[r2SCAN+U] LiVOF3 (P21): enthalpy of formation = -3.0 eV/atom
[r2SCAN+rVV10] BaCa2Si3O9 (P-1): compression modulus = 91 GPa
[HSE06 hybrid DFT] alpha-cesium monoantimonide: atomic volume = 49 Å³ per atom; vs experimental value: volume 46.16 Å³/atom (diffraction)
[a learned potential, quasi-harmonic to first order, on a structure that the potential relaxed and DFT didn't] Cu2NiO3 (Pmmn): αc (300 K, MLIP) = 13.4 10⁻⁶/K
[the Boltzmann equation for a metal (r2SCAN, scaled by Ziman's formula, with PBEsol's spin-orbit correction)] La3HfPd12 (P4/mmm): phonon contribution to the resistivity at 77 K from Ziman's formula with the r2SCAN functional and any spin-orbit coupling (SOC) correction = 2.11 micro-ohm cm
[r2SCAN meta-GGA] Mn4Co5Ga(001) surface (P4/mmm): surface energy σ = 2.0 J m-2
[r2SCAN+rVV10] Sc4SeS5 (C2/m): atomic volume = 22 Å³ per atom
[r2SCAN with spin-orbit coupling] LaHfRh (P4/nmm): r²SCAN bandgap Eg with SOC = 0.00 eV
[a thermal average over PBEsol's bands (fitted to HSE06's)] KMgP (P4/nmm): electron conductivity mass m*c from the HSE06 band structure = 0.235 m0
[r2SCAN meta-GGA] La5Ni2Cu5 (C2/m): enthalpy of formation = -0.2 eV/atom
[r2SCAN+rVV10, from the elastic constants] AgMg2InS4 (Cm): polycrystalline longitudinal sound velocity = 4.68 km s⁻¹, polycrystalline transverse sound velocity = 2.14 km s⁻¹, Debye temperature θD calculated from elastic constants = 251 K
[a fit to the RPA's screening (on r2SCAN's bands)] La3Zn3Ge2SbO14 (P3): screening wavenumber = 1.40 Å⁻¹